DFT results

| compound | space group | system | method | result | experiment |
|---|---|---|---|---|---|
| Ge9Si5 | R3m | - | DFT (PBEsol) | cell length a 3.944 angstrom; cell length c 67.55 angstrom; ρ_calc 4.346 g/cm³; mean nearest-neighbour (NN) spacing 2.401 angstrom; shortest Si–neighbor distance in the first coordination shell 2.343 angstrom; longest Si bond length in the first coordination shell 2.410 angstrom | - |
| Sn2VS6 | P-3m1 | at p = 3 GPa | rev-vdW-DF2 | cell length a 3.532 angstrom; cell length c 16.38 angstrom; ρ_calc 4.512 g/cm³; mean nearest-neighbour (NN) spacing 2.502 angstrom; shortest Sn–neighbor distance in the first coordination shell 2.545 angstrom; longest Sn bond length in the first coordination shell 2.546 angstrom | - |
| NbBiLi2O6 | Amm2 | +1.5% [010] uniaxial strain | DFT (PBE) | cell length a 5.883 angstrom; unit-cell edge length b 6.878 angstrom; cell length c 7.652 angstrom; ρ_calc 4.417 g/cm³; mean nearest-neighbour (NN) spacing 1.938 angstrom; shortest Nb–neighbor distance in the first coordination shell 1.789 angstrom | - |
| epsilon-Cu3Sn | Pmmn | -2.4% biaxial strain in the (001) plane | DFT (PBEsol) | cell length a 4.161 angstrom; unit-cell edge length b 5.313 angstrom; cell length c 4.942 angstrom; ρ_calc 9.403 g/cm³; mean nearest-neighbour (NN) spacing 2.584 angstrom; shortest Sn–neighbor distance in the first coordination shell 2.674 angstrom | Cu3Sn (Pmmn): a = 4.32, b = 5.49, c = 4.74 Å (diffraction, on the paper's own axes); unstrained Cu3Sn (orthorhombic Cu3Ti type, Pmmn): density 8.9 g/cm³ |
| Cr3Mo5Ta2Hf2 | P6_3/mmc | - | DFT (PBE) | cell length a 5.195 angstrom; cell length c 16.85 angstrom | - |
| Zr4Hf2CB5 | P3m1 | -2% [0001] uniaxial strain | DFT (PBEsol) | cell length a 3.403 angstrom; cell length c 16.47 angstrom; ρ_calc 7.919 g/cm³; mean nearest-neighbour (NN) spacing 2.379 angstrom; shortest Hf–neighbor distance in the first coordination shell 2.330 angstrom; longest Hf bond length in the first coordination shell 2.435 angstrom | - |
| Hf5CN4 | R-3m | under biaxial strain of +0.75% in the (0001) plane | DFT-LDA | cell length a 3.203 angstrom; cell length c 38.56 angstrom; ρ_calc 13.97 g/cm³; mean nearest-neighbour (NN) spacing 2.243 angstrom; shortest C–neighbor distance in the first coordination shell 2.251 angstrom; longest C bond length in the first coordination shell 2.251 angstrom | - |
| Ir2NbHfO8 | C2/m | +2% [001] uniaxial strain | DFT (PBE) | cell length a 9.226 angstrom; unit-cell edge length b 6.386 angstrom; cell length c 4.780 angstrom; ρ_calc 9.243 g/cm³; mean nearest-neighbour (NN) spacing 2.022 angstrom; shortest O–neighbor distance in the first coordination shell 2.000 angstrom | - |
| ReTiS3Te | P3m1 | - | PBE+D3(BJ) | cell length a 3.342 angstrom; cell length c 12.19 angstrom; ρ_calc 6.448 g/cm³; mean nearest-neighbour (NN) spacing 2.456 angstrom | - |
| GaCN2 | P63/mmc | - | DFT (PBEsol) | cell length a 3.220 angstrom; cell length c 9.591 angstrom; ρ_calc 4.233 g/cm³; mean nearest-neighbour (NN) spacing 1.484 angstrom | - |
| ordered W0.75Mo0.25Se2 | Imm2 | under biaxial strain of +1% in the (001) plane | PBE+D3(BJ) | cell length a 3.313 angstrom; unit-cell edge length b 25.79 angstrom; cell length c 5.668 angstrom; ρ_calc 8.771 g/cm³; mean nearest-neighbour (NN) spacing 2.532 angstrom; shortest Se–neighbor distance in the first coordination shell 2.528 angstrom | - |
| ordered Ba0.5Sr0.5HfO3 | P4/mmm | under biaxial strain of -1.6% in the (110) plane | DFT (PBEsol) | cell length a 5.810 angstrom; cell length c 4.058 angstrom; ρ_calc 8.220 g/cm³; mean nearest-neighbour (NN) spacing 2.187 angstrom; shortest O–neighbor distance in the first coordination shell 2.029 angstrom; longest O bond length in the first coordination shell 2.090 angstrom | - |
| SnGeSeTe | Pmn21 | +3% biaxial strain in the (010) plane | rev-vdW-DF2 | cell length a 4.328 angstrom; unit-cell edge length b 11.65 angstrom; cell length c 4.605 angstrom; ρ_calc 5.690 g/cm³; mean nearest-neighbour (NN) spacing 2.764 angstrom; shortest Sn–neighbor distance in the first coordination shell 2.758 angstrom | - |
| NbTaO5 | C2/m | +1% [010] uniaxial strain | DFT (PBE) | cell length a 13.71 angstrom; unit-cell edge length b 7.848 angstrom; cell length c 3.856 angstrom; ρ_calc 5.903 g/cm³; mean nearest-neighbour (NN) spacing 1.948 angstrom; shortest Nb–neighbor distance in the first coordination shell 1.913 angstrom | - |
| stishovite (SiO2) | P42/mnm | - | DFT (PBEsol) | cell length a 4.194 angstrom; cell length c 2.683 angstrom; ρ_calc 4.228 g/cm³; mean nearest-neighbour (NN) spacing 1.768 angstrom | a = 4.18, c = 2.667 Å (stishovite), density 4.3 g/cm³ (stishovite, approximate) |
| tetragonal VLaO4 | - | - | DFT (PBE) | cell length a 7.532 angstrom; cell length c 6.565 angstrom; ρ_calc 4.527 g/cm³; mean nearest-neighbour (NN) spacing 1.855 angstrom; shortest V–neighbor distance in the first coordination shell 1.727 angstrom; longest V bond length in the first coordination shell 1.727 angstrom | a = 7.457, c = 6.548 Å (powder) |
| ordered In0.75Ga0.25Te0.25Se0.75 | P3m1 | under biaxial strain of -1.2% in the (0001) plane | PBE+D3(BJ) | cell length a 4.001 angstrom; cell length c 16.73 angstrom; ρ_calc 5.574 g/cm³; mean nearest-neighbour (NN) spacing 2.645 angstrom; shortest Te–neighbor distance in the first coordination shell 2.660 angstrom; longest Te bond length in the first coordination shell 2.660 angstrom | - |
| hexagonal ZnTe | P6_3mc | -3% [0001] uniaxial strain | DFT (PBEsol) | cell length a 4.310 angstrom; cell length c 6.832 angstrom; ρ_calc 5.832 g/cm³; mean nearest-neighbour (NN) spacing 2.599 angstrom; shortest Zn–neighbor distance in the first coordination shell 2.599 angstrom; longest Zn bond length in the first coordination shell 2.619 angstrom | unstrained ZnTe (F-43m): density 5.64 g/cm³ (300 K); unstrained ZnTe (wurtzite, P63mc): a = 4.31, c = 7.09 Å (298 K) |
| AuRb | Pm-3m | - | DFT (PBE) | cell length a 4.194 angstrom; ρ_calc 6.358 g/cm³; mean nearest-neighbour (NN) spacing 3.632 angstrom | a = 4.093 Å (CsCl type), density 6.78 g/cm³ (CsCl type) |
| Sn3Fe13 | Pm-3m | at p = 2.5 GPa | DFT (PBEsol) | cell length a 5.825 angstrom; ρ_calc 9.091 g/cm³; mean nearest-neighbour (NN) spacing 2.455 angstrom; shortest Sn–neighbor distance in the first coordination shell 2.571 angstrom; longest Sn bond length in the first coordination shell 2.571 angstrom; volumetric change -1.452 % | - |
| MoTi2N3 | P-3m1 | - | DFT (r2SCAN) | cell length a 2.976 angstrom; cell length c 7.583 angstrom; ρ_calc 6.672 g/cm³; mean nearest-neighbour (NN) spacing 2.120 angstrom | - |
| SnZnO2 | P4mm | - | PBE+D3(BJ) | cell length a 3.872 angstrom; cell length c 4.452 angstrom; ρ_calc 5.374 g/cm³; mean nearest-neighbour (NN) spacing 2.069 angstrom; shortest O–neighbor distance in the first coordination shell 2.017 angstrom; longest O bond length in the first coordination shell 2.228 angstrom | - |
| HfZr3O8 | P-4m2 | - | DFT (PBEsol) | cell length a 3.580 angstrom; cell length c 10.34 angstrom; ρ_calc 7.271 g/cm³; mean nearest-neighbour (NN) spacing 2.072 angstrom; shortest O–neighbor distance in the first coordination shell 2.068 angstrom; longest O bond length in the first coordination shell 2.074 angstrom | - |
| CuPtAsS2 | Cmc2_1 | -1.2% [010] uniaxial strain | DFT (r2SCAN) | cell length a 3.789 angstrom; unit-cell edge length b 15.64 angstrom; cell length c 5.880 angstrom; ρ_calc 7.581 g/cm³; mean nearest-neighbour (NN) spacing 2.286 angstrom; shortest As–neighbor distance in the first coordination shell 2.274 angstrom | CuPtAsS2 (Cmc21): a = 3.756, b = 15.876, c = 5.852 Å (diffraction, on the paper's own axes); unstrained CuPtAsS2 (daomanite, Ama2): density 7.57 g/cm³ |
| ZnSiO3 | Ibam | under biaxial strain of -1% in the (100) plane | DFT (PBEsol) | cell length a 9.354 angstrom; unit-cell edge length b 10.81 angstrom; cell length c 5.441 angstrom; ρ_calc 3.416 g/cm³; mean nearest-neighbour (NN) spacing 1.690 angstrom; shortest Si–neighbor distance in the first coordination shell 1.628 angstrom | unstrained ZnSiO3 (amorphous): density 3.86 g/cm³ (glass) |
| MnGeP3 | Pnma | - | DFT (PBE) | cell length a 5.851 angstrom; unit-cell edge length b 9.559 angstrom; cell length c 5.877 angstrom | - |
| AlGaO3 | R-3 | - | DFT (PBEsol) | cell length a 4.886 angstrom; cell length c 13.26 angstrom; ρ_calc 5.258 g/cm³; mean nearest-neighbour (NN) spacing 1.884 angstrom; shortest O–neighbor distance in the first coordination shell 1.876 angstrom; longest O bond length in the first coordination shell 2.102 angstrom | - |
| La2NP | R-3m | under biaxial strain of -4.5% in the (0001) plane | DFT (PBE) | cell length a 3.807 angstrom; cell length c 20.64 angstrom; ρ_calc 6.206 g/cm³; mean nearest-neighbour (NN) spacing 2.732 angstrom; shortest P–neighbor distance in the first coordination shell 2.925 angstrom; longest P bond length in the first coordination shell 2.925 angstrom | - |
| ordered Ta1.5Nb1.5Ga | Pmm2 | -2% [100] uniaxial strain | DFT (PBEsol) | cell length a 4.967 angstrom; unit-cell edge length b 5.208 angstrom; cell length c 5.161 angstrom; ρ_calc 11.95 g/cm³; mean nearest-neighbour (NN) spacing 2.590 angstrom; shortest Nb–neighbor distance in the first coordination shell 2.463 angstrom | - |
| In6P5As | C222 | under biaxial strain of -1.2% in the (001) plane | DFT (r2SCAN) | cell length a 5.868 angstrom; unit-cell edge length b 17.59 angstrom; cell length c 6.015 angstrom; ρ_calc 4.912 g/cm³; mean nearest-neighbour (NN) spacing 2.555 angstrom; shortest In–neighbor distance in the first coordination shell 2.548 angstrom | - |
| NiCo4V3Si4 | Pm | under biaxial strain of -2.4% in the (001) plane | DFT (PBE) | cell length a 5.722 angstrom; unit-cell edge length b 3.481 angstrom; cell length c 6.996 angstrom; ρ_calc 6.667 g/cm³; mean nearest-neighbour (NN) spacing 2.303 angstrom; shortest V–neighbor distance in the first coordination shell 2.470 angstrom | - |
| CuZrSiAs | P4/nmm | under biaxial strain of +1% in the (001) plane | DFT (r2SCAN) | cell length a 3.687 angstrom; cell length c 9.625 angstrom; ρ_calc 6.542 g/cm³; mean nearest-neighbour (NN) spacing 2.600 angstrom; shortest Cu–neighbor distance in the first coordination shell 2.503 angstrom; longest Cu bond length in the first coordination shell 2.607 angstrom | unstrained CuZrSiAs (P4/nmm): a = 3.661, c = 9.604 Å (powder X-ray diffraction) |